Boltzmann equation in r²SCAN gives CaPtO3 [Cmcm] (temperature: 300) an average κ<sub>L</sub> at 300 K (BTE, r2SCAN) of 26.63 W m⁻¹ K⁻¹, a lattice contribution to the thermal conductivity along the least conducting axis at 300 K, calculated by solving the BTE with the r²SCAN functional of 12.17 W m⁻¹ K⁻¹, a ratio of maximum to minimum directional lattice thermal conductivity at 300 K from the Boltzmann transport equation with the r2SCAN functional of 3.77, a mean phonon Γ/ω at 300 K (r2SCAN BTE) of 0.73 % and a r2SCAN BTE coherent share of κ<sub>lat</sub> at 300 K of 0.76 %. Boltzmann equation in r²SCAN+rVV10 predicts that Mg2AlVN4 [I-4] (temperature: 300) has an average κ<sub>L</sub> at 300 K (BTE, r2SCAN) of 62.68 W m⁻¹ K⁻¹, a lowest directional κ<sub>L</sub> at 300 K (r2SCAN+vdW) of 61.9 W m⁻¹ K⁻¹, a ratio of maximum to minimum directional lattice thermal conductivity at 300 K from the Boltzmann transport equation with the r2SCAN functional of 1.04, a mean phonon Γ/ω at 300 K (r2SCAN BTE) of 0.37 % and a r2SCAN BTE coherent share of κ<sub>lat</sub> at 300 K of 0.26 %. Boltzmann equation in r²SCAN+rVV10 predicts that MgAlSbTe [R3m] (temperature: 300) has an average κ<sub>L</sub> at 300 K (BTE, r2SCAN) of 16.70 W m⁻¹ K⁻¹, a lattice contribution to the thermal conductivity along the least conducting axis at 300 K, calculated by solving the BTE with the r²SCAN functional of 12.71 W m⁻¹ K⁻¹, a ratio of maximum to minimum directional lattice thermal conductivity at 300 K from the Boltzmann transport equation with the r2SCAN functional of 1.47, a mean fractional phonon linewidth ⟨Γ/ω⟩ at T = 300 K from vdW-corrected r²SCAN of 0.5 % and a r2SCAN BTE coherent share of κ<sub>lat</sub> at 300 K of 0.24 %. Boltzmann equation in r²SCAN+rVV10 gives ZrIBr [Pnnm, #58] (temperature: 300) an average κ<sub>L</sub> at 300 K (BTE, r2SCAN) of 8.15 W m⁻¹ K⁻¹, a lattice contribution to the thermal conductivity along the least conducting axis at 300 K, calculated by solving the BTE with the r²SCAN functional of 1.00 W m⁻¹ K⁻¹, a ratio of maximum to minimum directional lattice thermal conductivity at 300 K from the Boltzmann transport equation with the r2SCAN functional of 13.02, a mean phonon Γ/ω at 300 K (r2SCAN BTE) of 0.73 % and a r2SCAN BTE coherent share of κ<sub>lat</sub> at 300 K of 0.42 %. Boltzmann equation in r²SCAN+rVV10 gives Cu6V2SeS7 [R3m] (temperature: 300, grain: 50) an average κ<sub>L</sub> at 300 K (BTE, r2SCAN) of 9.07 W m⁻¹ K⁻¹, a lattice contribution to the thermal conductivity along the least conducting axis at 300 K, calculated by solving the BTE with the r²SCAN functional of 8.79 W m⁻¹ K⁻¹, a ratio of maximum to minimum directional lattice thermal conductivity at 300 K from the Boltzmann transport equation with the r2SCAN functional of 1.10, a mean phonon Γ/ω at 300 K (r2SCAN BTE) of 1.37 %, a r2SCAN BTE coherent share of κ<sub>lat</sub> at 300 K of 1.35 % and an average lattice thermal conductivity at 300 K for a grain size of 50 nm (r2SCAN+rVV10) of 2.7 W m⁻¹ K⁻¹. Boltzmann equation in r²SCAN predicts that Pt<sub>7</sub>AsS<sub>13</sub> [P2/m, #10] (temperature: 300) has an average κ<sub>L</sub> at 300 K (BTE, r2SCAN) of 44.87 W m⁻¹ K⁻¹, a r2SCAN average phonon linewidth-to-frequency ratio at 300 K of 0.2 % and a r2SCAN BTE coherent share of κ<sub>lat</sub> at 300 K of 0.58 %. Boltzmann equation in r²SCAN gives chalcopyrite cadmium silicon diarsenide (temperature: 300, grain: 50) an average κ<sub>L</sub> at 300 K (BTE, r2SCAN) of 7.71 W m⁻¹ K⁻¹, a lattice contribution to the thermal conductivity along the least conducting axis at 300 K, calculated by solving the BTE with the r²SCAN functional of 7.16 W m⁻¹ K⁻¹, a ratio of maximum to minimum directional lattice thermal conductivity at 300 K from the Boltzmann transport equation with the r2SCAN functional of 1.12, a mean phonon Γ/ω at 300 K (r2SCAN BTE) of 1.00 %, a r2SCAN BTE coherent share of κ<sub>lat</sub> at 300 K of 1.52 % and a mean phonon thermal conductivity κ<sub>ph</sub> at 300 K and 50 nm grain size calculated with the r2SCAN functional of 2.4 W m⁻¹ K⁻¹. Boltzmann equation in r²SCAN gives Pt<sub>13</sub>As<sub>2</sub>S<sub>24</sub> [C2/m, #12] (temperature: 300) an average κ<sub>L</sub> at 300 K (BTE, r2SCAN) of 42.51 W m⁻¹ K⁻¹, a r2SCAN average phonon linewidth-to-frequency ratio at 300 K of 0.3 % and a r2SCAN BTE coherent share of κ<sub>lat</sub> at 300 K of 0.45 %. Boltzmann equation in r²SCAN gives Cd4Se3S [Pmn21] (temperature: 300) an average κ<sub>L</sub> at 300 K (BTE, r2SCAN) of 6.11 W m⁻¹ K⁻¹, a lattice contribution to the thermal conductivity along the least conducting axis at 300 K, calculated by solving the BTE with the r²SCAN functional of 5.74 W m⁻¹ K⁻¹, a ratio of maximum to minimum directional lattice thermal conductivity at 300 K from the Boltzmann transport equation with the r2SCAN functional of 1.14, a r2SCAN average phonon linewidth-to-frequency ratio at 300 K of 2.7 % and a r2SCAN BTE coherent share of κ<sub>lat</sub> at 300 K of 2.29 %. Boltzmann equation in r²SCAN+rVV10 predicts that AlBe<sub>3</sub>RuB [R3m, #160] (temperature: 300, grain: 20) has an average κ<sub>L</sub> at 300 K (BTE, r2SCAN) of 29.67 W m⁻¹ K⁻¹, a lattice contribution to the thermal conductivity along the least conducting axis at 300 K, calculated by solving the BTE with the r²SCAN functional of 28.14 W m⁻¹ K⁻¹, a ratio of maximum to minimum directional lattice thermal conductivity at 300 K from the Boltzmann transport equation with the r2SCAN functional of 1.16, a mean phonon Γ/ω at 300 K (r2SCAN BTE) of 0.45 %, a r2SCAN BTE coherent share of κ<sub>lat</sub> at 300 K of 0.56 % and an average lattice thermal conductivity at 300 K for a grain size of 20 nm (r2SCAN+rVV10) of 9.02 W m⁻¹ K⁻¹. Experimentally, MgAl2O4 (Fd-3m) has a thermal conductivity of 15 W/(m K) (ceramic). Boltzmann equation in r²SCAN predicts that magnesium aluminum oxide spinel [Fd-3m, #227] (temperature: 300) has an average κ<sub>L</sub> at 300 K (BTE, r2SCAN) of 35.79 W m⁻¹ K⁻¹, a lattice contribution to the thermal conductivity along the least conducting axis at 300 K, calculated by solving the BTE with the r²SCAN functional of 35.79 W m⁻¹ K⁻¹, a ratio of maximum to minimum directional lattice thermal conductivity at 300 K from the Boltzmann transport equation with the r2SCAN functional of 1.00, a mean phonon Γ/ω at 300 K (r2SCAN BTE) of 0.77 % and a r2SCAN BTE coherent share of κ<sub>lat</sub> at 300 K of 3.38 %. Boltzmann equation in r²SCAN predicts that Cu3TaTe4 [P-43m] (temperature: 300) has an average κ<sub>L</sub> at 300 K (BTE, r2SCAN) of 4.43 W m⁻¹ K⁻¹, a lattice contribution to the thermal conductivity along the least conducting axis at 300 K, calculated by solving the BTE with the r²SCAN functional of 4.43 W m⁻¹ K⁻¹, a ratio of maximum to minimum directional lattice thermal conductivity at 300 K from the Boltzmann transport equation with the r2SCAN functional of 1.00, a r2SCAN average phonon linewidth-to-frequency ratio at 300 K of 1.3 % and a r2SCAN BTE coherent share of κ<sub>lat</sub> at 300 K of 0.98 %. Boltzmann equation in r²SCAN+rVV10 predicts that Ir<sub>7</sub>SnCuBi<sub>4</sub>Se<sub>11</sub> [R3, #146] (temperature: 300) has an average κ<sub>L</sub> at 300 K (BTE, r2SCAN) of 0.75 W m⁻¹ K⁻¹, a lattice contribution to the thermal conductivity along the least conducting axis at 300 K, calculated by solving the BTE with the r²SCAN functional of 0.74 W m⁻¹ K⁻¹, a ratio of maximum to minimum directional lattice thermal conductivity at 300 K from the Boltzmann transport equation with the r2SCAN functional of 1.03, a mean phonon Γ/ω at 300 K (r2SCAN BTE) of 4.87 % and a r2SCAN BTE coherent share of κ<sub>lat</sub> at 300 K of 26.05 %. Boltzmann equation in r²SCAN+rVV10 gives GaHg<sub>2</sub>CuTe<sub>4</sub> [I-4, #82] (temperature: 300) (remark: without scattering by electrons) an average κ<sub>L</sub> at 300 K (BTE, r2SCAN) of 1.28 W m⁻¹ K⁻¹, a lattice contribution to the thermal conductivity along the least conducting axis at 300 K, calculated by solving the BTE with the r²SCAN functional of 1.28 W m⁻¹ K⁻¹ and a ratio of maximum to minimum directional lattice thermal conductivity at 300 K from the Boltzmann transport equation with the r2SCAN functional of 1.01. Boltzmann equation in r²SCAN gives CeBa<sub>6</sub>O<sub>8</sub> [Fm-3m, #225] (temperature: 300) an average κ<sub>L</sub> at 300 K (BTE, r2SCAN) of 1.72 W m⁻¹ K⁻¹, a lattice contribution to the thermal conductivity along the least conducting axis at 300 K, calculated by solving the BTE with the r²SCAN functional of 1.72 W m⁻¹ K⁻¹, a ratio of maximum to minimum directional lattice thermal conductivity at 300 K from the Boltzmann transport equation with the r2SCAN functional of 1.00, a r2SCAN average phonon linewidth-to-frequency ratio at 300 K of 6.9 % and a wave-like tunneling fraction of the lattice thermal conductivity at 300 K calculated with r2SCAN of 21 %. Experiment gives AlN (P63mc) a thermal conductivity of 285 W/(m K) (300 K). Boltzmann equation in r²SCAN gives aluminium nitride [P4<sub>2</sub>/mnm, #136] (temperature: 300, grain: 20) an average κ<sub>L</sub> at 300 K (BTE, r2SCAN) of 251.21 W m⁻¹ K⁻¹, a lattice contribution to the thermal conductivity along the least conducting axis at 300 K, calculated by solving the BTE with the r²SCAN functional of 216.47 W m⁻¹ K⁻¹, a ratio of maximum to minimum directional lattice thermal conductivity at 300 K from the Boltzmann transport equation with the r2SCAN functional of 1.48, a mean phonon Γ/ω at 300 K (r2SCAN BTE) of 0.23 %, a r2SCAN BTE coherent share of κ<sub>lat</sub> at 300 K of 0.13 % and a mean phonon thermal conductivity κ<sub>ph</sub> at 300 K and 20 nm grain size calculated with the r2SCAN functional of 28.7 W m⁻¹ K⁻¹. Boltzmann equation in r²SCAN+rVV10 predicts that cinnabar (HgS) [P3121] (temperature: 300) has an average κ<sub>L</sub> at 300 K (BTE, r2SCAN) of 1.14 W m⁻¹ K⁻¹, a lattice contribution to the thermal conductivity along the least conducting axis at 300 K, calculated by solving the BTE with the r²SCAN functional of 0.97 W m⁻¹ K⁻¹, a ratio of maximum to minimum directional lattice thermal conductivity at 300 K from the Boltzmann transport equation with the r2SCAN functional of 1.55, a mean phonon Γ/ω at 300 K (r2SCAN BTE) of 3.40 % and a r2SCAN BTE coherent share of κ<sub>lat</sub> at 300 K of 9.01 %. Boltzmann equation in r²SCAN+rVV10 predicts that Tl<sub>3</sub>GeTe<sub>3</sub> [R-3, #148] (temperature: 300) has an average κ<sub>L</sub> at 300 K (BTE, r2SCAN) of 0.25 W m⁻¹ K⁻¹, a lattice contribution to the thermal conductivity along the least conducting axis at 300 K, calculated by solving the BTE with the r²SCAN functional of 0.24 W m⁻¹ K⁻¹, a ratio of maximum to minimum directional lattice thermal conductivity at 300 K from the Boltzmann transport equation with the r2SCAN functional of 1.09, a mean phonon Γ/ω at 300 K (r2SCAN BTE) of 7.29 % and a r2SCAN BTE coherent share of κ<sub>lat</sub> at 300 K of 40.08 %. Boltzmann equation in r²SCAN predicts that Cd<sub>2</sub>Mg<sub>4</sub>SeS<sub>5</sub> [P3m1, #156] (temperature: 300) has an average κ<sub>L</sub> at 300 K (BTE, r2SCAN) of 8.99 W m⁻¹ K⁻¹, a lowest directional κ<sub>L</sub> at 300 K (r2SCAN) of 3.01 W m⁻¹ K⁻¹, a lattice thermal conductivity anisotropy κ<sub>max</sub>/κ<sub>min</sub> at 300 K (r2SCAN) of 4, a r2SCAN average phonon linewidth-to-frequency ratio at 300 K of 1.2 % and a r2SCAN BTE coherent share of κ<sub>lat</sub> at 300 K of 1.65 %. In the lab, Cd0.5Zn0.5Te (alloy, F-43m) shows a thermal conductivity of 2.473 W/(m K) (295 K, photopyroelectric diffusivity and effusivity). Boltzmann equation in r²SCAN gives ZnCdTe<sub>2</sub> [R3m, #160] (temperature: 300) an average κ<sub>L</sub> at 300 K (BTE, r2SCAN) of 5.25 W m⁻¹ K⁻¹, a lattice contribution to the thermal conductivity along the least conducting axis at 300 K, calculated by solving the BTE with the r²SCAN functional of 5.05 W m⁻¹ K⁻¹, a ratio of maximum to minimum directional lattice thermal conductivity at 300 K from the Boltzmann transport equation with the r2SCAN functional of 1.06, a mean phonon Γ/ω at 300 K (r2SCAN BTE) of 1.60 % and a r2SCAN BTE coherent share of κ<sub>lat</sub> at 300 K of 1.08 %. Boltzmann equation in r²SCAN gives Be<sub>4</sub>ZnTe<sub>5</sub> [I-4, #82] (temperature: 300, grain: 20) an average κ<sub>L</sub> at 300 K (BTE, r2SCAN) of 22.63 W m⁻¹ K⁻¹, a lattice contribution to the thermal conductivity along the least conducting axis at 300 K, calculated by solving the BTE with the r²SCAN functional of 22.32 W m⁻¹ K⁻¹, a ratio of maximum to minimum directional lattice thermal conductivity at 300 K from the Boltzmann transport equation with the r2SCAN functional of 1.02, a mean phonon Γ/ω at 300 K (r2SCAN BTE) of 0.47 %, a r2SCAN BTE coherent share of κ<sub>lat</sub> at 300 K of 0.39 % and a mean phonon thermal conductivity κ<sub>ph</sub> at 300 K and 20 nm grain size calculated with the r2SCAN functional of 3.8 W m⁻¹ K⁻¹. Boltzmann equation in r²SCAN predicts that Be<sub>2</sub>ZnS<sub>3</sub> [I-4m2, #119] (temperature: 300, grain: 20) has an average κ<sub>L</sub> at 300 K (BTE, r2SCAN) of 29.16 W m⁻¹ K⁻¹, a lattice contribution to the thermal conductivity along the least conducting axis at 300 K, calculated by solving the BTE with the r²SCAN functional of 18.04 W m⁻¹ K⁻¹, a ratio of maximum to minimum directional lattice thermal conductivity at 300 K from the Boltzmann transport equation with the r2SCAN functional of 1.92, a mean phonon Γ/ω at 300 K (r2SCAN BTE) of 0.62 %, a r2SCAN BTE coherent share of κ<sub>lat</sub> at 300 K of 0.49 % and a mean phonon thermal conductivity κ<sub>ph</sub> at 300 K and 20 nm grain size calculated with the r2SCAN functional of 6.1 W m⁻¹ K⁻¹. Boltzmann equation in r²SCAN+rVV10 gives As<sub>2</sub>Te<sub>2</sub>Se [P2<sub>1</sub>/c, #14] (temperature: 300) an average κ<sub>L</sub> at 300 K (BTE, r2SCAN) of 1.06 W m⁻¹ K⁻¹, a lattice contribution to the thermal conductivity along the least conducting axis at 300 K, calculated by solving the BTE with the r²SCAN functional of 0.38 W m⁻¹ K⁻¹, a ratio of maximum to minimum directional lattice thermal conductivity at 300 K from the Boltzmann transport equation with the r2SCAN functional of 4.65, a mean phonon Γ/ω at 300 K (r2SCAN BTE) of 1.64 % and a r2SCAN BTE coherent share of κ<sub>lat</sub> at 300 K of 7.75 %. Boltzmann equation in r²SCAN gives Mg<sub>4</sub>YKSe<sub>6</sub> [P-3m1, #164] (temperature: 300) an average κ<sub>L</sub> at 300 K (BTE, r2SCAN) of 7.21 W m⁻¹ K⁻¹, a lowest directional κ<sub>L</sub> at 300 K (r2SCAN) of 2.67 W m⁻¹ K⁻¹, a lattice thermal conductivity anisotropy κ<sub>max</sub>/κ<sub>min</sub> at 300 K (r2SCAN) of 3.6, a r2SCAN average phonon linewidth-to-frequency ratio at 300 K of 1.0 % and a r2SCAN BTE coherent share of κ<sub>lat</sub> at 300 K of 2.00 %. Boltzmann equation in r²SCAN predicts that Cs<sub>4</sub>Ge<sub>3</sub>Si [P-43n, #218] (temperature: 300) has an average κ<sub>L</sub> at 300 K (BTE, r2SCAN) of 0.34 W m⁻¹ K⁻¹, a lattice contribution to the thermal conductivity along the least conducting axis at 300 K, calculated by solving the BTE with the r²SCAN functional of 0.34 W m⁻¹ K⁻¹, a ratio of maximum to minimum directional lattice thermal conductivity at 300 K from the Boltzmann transport equation with the r2SCAN functional of 1.00 and a r2SCAN average phonon linewidth-to-frequency ratio at 300 K of 5.3 %. Boltzmann equation in r²SCAN gives HoS2 [P-1] (temperature: 300) an average κ<sub>L</sub> at 300 K (BTE, r2SCAN) of 3.52 W m⁻¹ K⁻¹, a lowest directional κ<sub>L</sub> at 300 K (r2SCAN) of 2.38 W m⁻¹ K⁻¹, a lattice thermal conductivity anisotropy κ<sub>max</sub>/κ<sub>min</sub> at 300 K (r2SCAN) of 1.8, a r2SCAN average phonon linewidth-to-frequency ratio at 300 K of 2.4 % and a r2SCAN BTE coherent share of κ<sub>lat</sub> at 300 K of 2.78 %. Boltzmann equation in r²SCAN+rVV10 predicts that Al<sub>3</sub>AgSb<sub>2</sub>Te<sub>2</sub> [Pmc2<sub>1</sub>, #26] (temperature: 300) has an average κ<sub>L</sub> at 300 K (BTE, r2SCAN) of 2.58 W m⁻¹ K⁻¹, a lowest directional κ<sub>L</sub> at 300 K (r2SCAN+vdW) of 0.93 W m⁻¹ K⁻¹, a κ<sub>L</sub>,max/κ<sub>L</sub>,min (r2SCAN+vdW, 300 K) of 4.4, a mean fractional phonon linewidth ⟨Γ/ω⟩ at T = 300 K from vdW-corrected r²SCAN of 1.6 % and a r2SCAN BTE coherent share of κ<sub>lat</sub> at 300 K of 3.99 %. Boltzmann equation in r²SCAN predicts that Al<sub>6</sub>TeO<sub>12</sub> [P-31c, #163] (temperature: 300) has an average κ<sub>L</sub> at 300 K (BTE, r2SCAN) of 19.17 W m⁻¹ K⁻¹, a lowest directional κ<sub>L</sub> at 300 K (r2SCAN) of 19.1 W m⁻¹ K⁻¹, a ratio of maximum to minimum directional lattice thermal conductivity at 300 K from the Boltzmann transport equation with the r2SCAN functional of 1.02, a mean phonon Γ/ω at 300 K (r2SCAN BTE) of 0.70 % and a r2SCAN BTE coherent share of κ<sub>lat</sub> at 300 K of 4.50 %. Boltzmann equation in r²SCAN predicts that PtSe [P4<sub>2</sub>/m, #84] (temperature: 300) has an average κ<sub>L</sub> at 300 K (BTE, r2SCAN) of 16.94 W m⁻¹ K⁻¹, a lattice contribution to the thermal conductivity along the least conducting axis at 300 K, calculated by solving the BTE with the r²SCAN functional of 14.56 W m⁻¹ K⁻¹, a ratio of maximum to minimum directional lattice thermal conductivity at 300 K from the Boltzmann transport equation with the r2SCAN functional of 1.24, a r2SCAN average phonon linewidth-to-frequency ratio at 300 K of 0.4 % and a r2SCAN BTE coherent share of κ<sub>lat</sub> at 300 K of 0.72 %. Boltzmann equation in r²SCAN+rVV10 gives RuSiSe [Pmn2<sub>1</sub>, #31] (temperature: 300, grain: 20) an average κ<sub>L</sub> at 300 K (BTE, r2SCAN) of 26.10 W m⁻¹ K⁻¹, a lattice contribution to the thermal conductivity along the least conducting axis at 300 K, calculated by solving the BTE with the r²SCAN functional of 23.98 W m⁻¹ K⁻¹, a ratio of maximum to minimum directional lattice thermal conductivity at 300 K from the Boltzmann transport equation with the r2SCAN functional of 1.16, a mean phonon Γ/ω at 300 K (r2SCAN BTE) of 0.46 %, a r2SCAN BTE coherent share of κ<sub>lat</sub> at 300 K of 0.36 % and an average lattice thermal conductivity at 300 K for a grain size of 20 nm (r2SCAN+rVV10) of 7.51 W m⁻¹ K⁻¹. Boltzmann equation in r²SCAN predicts that Zr<sub>3</sub>Hf<sub>3</sub>N<sub>8</sub> [Pmmn, #59] (temperature: 300) has an average κ<sub>L</sub> at 300 K (BTE, r2SCAN) of 8.65 W m⁻¹ K⁻¹, a lowest directional κ<sub>L</sub> at 300 K (r2SCAN) of 5.42 W m⁻¹ K⁻¹, a lattice thermal conductivity anisotropy κ<sub>max</sub>/κ<sub>min</sub> at 300 K (r2SCAN) of 2.7, a r2SCAN average phonon linewidth-to-frequency ratio at 300 K of 2.0 % and a r2SCAN BTE coherent share of κ<sub>lat</sub> at 300 K of 7.48 %. Boltzmann equation in r²SCAN gives Zn<sub>3</sub>Cs<sub>2</sub>Te<sub>4</sub> [Ibam, #72] (temperature: 300) an average κ<sub>L</sub> at 300 K (BTE, r2SCAN) of 0.71 W m⁻¹ K⁻¹, a lattice contribution to the thermal conductivity along the least conducting axis at 300 K, calculated by solving the BTE with the r²SCAN functional of 0.50 W m⁻¹ K⁻¹, a ratio of maximum to minimum directional lattice thermal conductivity at 300 K from the Boltzmann transport equation with the r2SCAN functional of 1.71, a r2SCAN average phonon linewidth-to-frequency ratio at 300 K of 2.8 % and a wave-like tunneling fraction of the lattice thermal conductivity at 300 K calculated with r2SCAN of 17 %.